Calculations on a sheet of W2SSe3 (C2/m) (2 layers) with HSE06@PBE yield an ionization potential (IP) of 5.43 eV. Calculations on a (101) film of PtS (about 9 Å thick, with O for the outermost S) with SCAN yield an EA of 4.92 eV. Calculations on In2GaP2As (Imm2, orthorhombic) with LDA (remark: doubtful: the result may owe much to the strain of another method's geometry) yield a computed band gap of 0.31 eV. With PBE, we obtain for Cs2Na2SiO4 (P-1, triclinic) a me* of 0.42 m_0. Calculations on a (11-20)-oriented surface of Zn3S2Se (P3m1, trigonal) (3.9 Å thick film) with PBE0@PBE yield a computed direct band gap of 4.569 eV. With SevenNet-l3i5 (machine-learned potential), we obtain for a (11-20)-oriented surface of gallium aluminum nitride (GaAlN2) (P3m1, trigonal) (7.9 Å thick film) a surface energy σ of 1.90 J m⁻². With HSE06, we obtain for hafnium chloride (HfCl4) (P2/c, monoclinic) a computed band gap of 5.18 eV. Calculations on a (100)-oriented surface of PtRu2GaAl2 intermetallic (Cmmm, orthorhombic) (6.4 Å thick film) with r2SCAN+rVV10+SOC yield a WF of 4.89 eV. With PBEsol, we obtain for a (010)-oriented surface of TaNb intermetallic (Cmmm, orthorhombic) (4.6 Å thick film) a WF of 4.61 eV. Calculations on a (010)-oriented surface of orthorhombic PdSi (13.8 Å thick film) with r2SCAN yield a surface energy σ of 1.47 J m⁻². With PBE, we obtain for a boron atom occupying a nitrogen lattice site (next to 3 Hf and 3 Ti) in hafnium titanium nitride (HfTi2N3) (P-3m1, trigonal) (on 1 of 12 sublattice sites) an a of 3.109 angstrom, a lattice parameter c of 7.521 angstrom, a mean dopant-site bond length (CN = 6) of 2.213 angstrom and a volumetric strain based on volume per atom of 1.451 %. With LDA, we obtain for a zinc atom occupying an aluminum lattice site in strontium aluminum silicide (SrAl2Si2) (P-3m1, trigonal) (on 1 of 12 sublattice sites) (remark: doubtful: it includes the strain energy of another functional's geometry) an energy of substitution of 0.51 eV. Calculations on a (100)-oriented surface of FeSbAs (Pmn2_1, orthorhombic) (4.5 Å thick film) with PBE (remark: doubtful) yield a DOS within ~0.2 eV of EF of 1.242 states/eV per atom. With r2SCAN, we obtain for NaCaHSiO4 (P21) (remark: doubtful: it includes the strain energy of another functional's geometry) a formation energy per atom of -2.66 eV/atom. With PET-MAD-S 1.6 (machine-learned potential), we obtain for Ta3Nb2Si3C2 (Imm2) (remark: doubtful: the cell and its end members may not have kept one structure) a formation energy referenced to the Immm phases of Ta3Nb2C5 and Ta3Nb2Si5 of 119.7 meV/atom. In experiments on BN (P-6m2), the optical gap is 6.15 eV (nanostructure, 1 layer, 4 K, deep-UV reflectance contrast). Calculations on a 2D slab of BN (P-6m2, hexagonal) (2-layer) with PBEsol yield a computed band gap of 4.38 eV. Calculations on a (11-20)-oriented surface of AlBNP (P3m1, trigonal) (7.9 Å thick film) with r2SCAN yield an ionization potential (IP) of 5.32 eV. Calculations on In3Ga3P2Sb4 (Cm, monoclinic) with MACE-MPA-0+D3(BJ) (machine-learned potential) yield a formation energy per atom of -0.11 eV/atom. Calculations on a strontium atom occupying a potassium lattice site in rhombohedral perovskite KNbO3 (on 1 of 7 sublattice sites) with vdW-DF yield a computed largest spacing between adjacent energy levels near the Fermi level of 1.685 eV and a computed gap between the highest occupied and lowest unoccupied levels of 0.000 eV. With PBE+D3(BJ), we obtain for a (11-20)-oriented surface of InGaNSb (P3m1, trigonal) (7.7 Å thick film) a computed band gap of 0.20 eV. Calculations on Ga2Al2P3As (Pmm2) with PBE yield a computed largest spacing between adjacent energy levels near the Fermi level of 1.383 eV and a computed gap between the highest occupied and lowest unoccupied levels of 1.383 eV. With HSEsol, we obtain for cadmium indium oxide (CdIn2O4) (I4_1/amd, tetragonal) a computed largest spacing between adjacent energy levels near the Fermi level of 2.426 eV and a computed gap between the highest occupied and lowest unoccupied levels of 2.426 eV. Calculations on a phosphorus atom occupying a silicon lattice site (next to 4 Ge) in Ge2Si3 (C2/m, monoclinic) (on 1 of 18 sublattice sites) with PBEsol (remark: doubtful) yield an energy of substitution of 0.37 eV. Calculations on hafnium zirconium oxide (HfZrO4) (I4_1/a, tetragonal) with r2SCAN (remark: doubtful: it includes the strain energy of another functional's geometry) yield a formation energy referenced to the P42/nmc phases of HfO2 and ZrO2 of 1.040 meV/atom.